compound & space group & system & method & remark & result & measured \\
\hline
Cu3TeS3Cl & #160 & - & LAK & doubtful & direction-averaged hole mass mh (harmonic mean) 1.025 m0 & - \\
BaPd2Sb2 & P4/mmm & +1% biaxial strain in the (001) plane & GGA-PBEsol & without LO-TO splitting & highest Γ-point phonon frequency 183 cm⁻¹ & - \\
Heusler TiFe2Sn & Fm-3m & +3.38% shear strain between [001] and [110] & r²SCAN & - & calculated energy gap 0.29 eV & - \\
NbAs & #109 & -3% (100) biaxial strain & GGA-PBEsol & - & c 11.24 Å; density 8.387 g/cm³; mean distance to the closest neighbouring atom 2.576 Å; smallest first-neighbour distance of niobium 2.561 Å; largest Nb–ligand distance in the first coordination shell 2.593 Å; strain perpendicular to the (100) plane 3.062 % & unstrained NbAs (NbAs type, I41md): a = 3.452, c = 11.68 Å; unstrained NbAs (tetragonal, I41md): density 7.93 g/cm³ \\
PbSnSe2 & #166 & - & GGA-PBE & - & volume per atom 28.8 Å³/atom & - \\
BiGaH6 & #225 & - & GGA-PBEsol & - & volume per atom 13.9 Å³/atom & - \\
K5AgSe3 & #189 & - & SevenNet-l3i5 (machine-learned potential) & - & volume per atom 37.1 Å³/atom & - \\
Co2Cu2AlGaAs2 & #6 & - & GGA-PBE & - & calculated energy gap 0.00 eV & - \\
IrTe2 & Pa-3 & - & GGA-PBEsol & - & DOS within ~0.4 eV of EF 0.669 states/eV per atom & - \\
TaNbO5 & #6 & at 3 GPa & GGA-PBE & - & calculated min. direct gap 2.523 eV & - \\
AlMoCo2 & #65 & - & AM05 & - & calculated energy gap 0.00 eV & - \\
rock-salt AgCl & #225 & +2.4% (111) biaxial strain & GGA-PBEsol & without LO-TO splitting & highest Γ-point phonon frequency 120 cm⁻¹ & unstrained AgCl (Fm-3m): highest zone-centre phonon 105 cm⁻¹ (290 K, far-infrared reflection) \\